Simulation summary

Calculations on WMo2Si6 (C222) (+2% uniaxial strain along [100]) with DFT-PBEsol yield a longest distance from Si to its first shell of neighbours of 2.712 Å and a mean transverse strain of -0.365 %.
With DFT-PBEsol, we obtain for PtAuNiAl (Pmmm) (at 9 gigapascals) a volume of 13.3 Å³/atom.
With PET-OMAD-S (machine-learned potential), we obtain for TaVN2 (Imm2) a bulk modulus of 314 GPa.
With WC, we obtain for Tl3ClBr2 (P-6m2) (+2.4% biaxial strain parallel to (0001), zero out-of-plane strain) a calculated band gap of 2.09 eV.
Calculations on InYN2 (R3m) with DFT-PBEsol yield a lowest optical phonon at the zone centre (negative if imaginary) of 80.98 cm⁻¹.
With DFT-PBEsol, we obtain for Fe3Ir6GeSi2 (P-3m1) (on the lattice of Fe3Co6GeSi2) a mean distance to the nearest neighbour of 2.363 Å and a mean distance from the Ir site to its first shell of neighbours of 2.544 Å.
Calculations on RhCu2Al3 (Fmm2) (at 5 GPa) with DFT-r2SCAN yield a lattice constant a of 4.618 Å, a lattice constant b of 9.097 Å, a lattice constant c of 7.591 Å, a density of 6.477 g/cm³, a mean distance to the nearest neighbour of 2.432 Å and a shortest distance from Cu to its first shell of neighbours of 2.309 Å.
Calculations on Mg2SiO4 (P-3m1) (started as P-3m1) with PBE+D4 (remark: doubtful: it includes the strain energy of another functional's geometry) yield an energy relative to the Pnma structure of 63.89 meV/atom.
Calculations on BiTeCl (P63mc) with PBE+D3(BJ) (remark: without LO-TO splitting) yield a highest zone-center phonon frequency of 194 cm-1.
With DFT-r2SCAN, we obtain for Fe2PtPd (Cmmm) a net magnetic moment of 1.74 μB/atom.
With PBE+U, we obtain for La2FeAlO6 (P4/mmm) (remark: doubtful) a largest spin moment on one atom of 4.190 μB.
Calculations on WP (I41md) with SevenNet-0 (machine-learned potential) yield a volume of 14.6 Å³/atom. In the lab, WP (Pnma) shows a volume of 14.39 Å³/atom (diffraction).
Calculations on TiCuBi (P63/mmc) with DFT-PBEsol yield a volume of 17.8 Å³/atom.
Calculations on Sn5C3 (Cm) with rSCAN yield a density of states within about 0.2 eV of the Fermi level of 0.227 states/eV per atom.
With AM05, we obtain for HFeSe2 (Cmcm) (remark: doubtful: it includes the strain energy of another functional's geometry) a formation energy of -0.07 eV/atom.
With PBE+U, we obtain for CsNiAlF6 (Imma) a formation energy of -3.26 eV/atom.
Calculations on Cd2B2O5 (P-1) with DFT-PBEsol yield a calculated band gap of 2.54 eV.
With DFT-PBEsol, we obtain for Ga3AsSb2 (Imm2) a lowest optical phonon at the zone centre (negative if imaginary) of 53.00 cm⁻¹.
Calculations on MgZn5O6 (Cm) (under uniaxial strain of +3.6% in the [001] direction) with DFT-PBE yield a volume of 12.5 Å³/atom.
With MS2, we obtain for Hf5Zr2C7 (C2/m) (remark: doubtful: it includes the strain energy of another functional's geometry) a formation energy of -0.98 eV/atom.
With PET-OMAD-S (machine-learned potential), we obtain for Li2TaNbO6 (Amm2) (+4.5% biaxial strain parallel to (100), zero out-of-plane strain) an energy relative to the unstrained cell of 20.91 meV/atom and a mean in-plane stress, positive in tension of 4.781 GPa.
Calculations on Ba3SrO4 (Pm-3m) (+0.75% shear strain between [110] and [001]) with DFT-PBE yield a calculated band gap of 2.19 eV.
With DFT-HSE06, we obtain for CrAl3O6 (R3) (at 1.5 gigapascals) a net magnetic moment of 0.30 μB/atom.
Calculations on Hf2NbTi3C6 (C2/m) ((001) in-plane biaxial strain of -1.2%) with DFT-PBEsol yield a density of states within about 0.4 eV of the Fermi level of 0.213 states/eV per atom.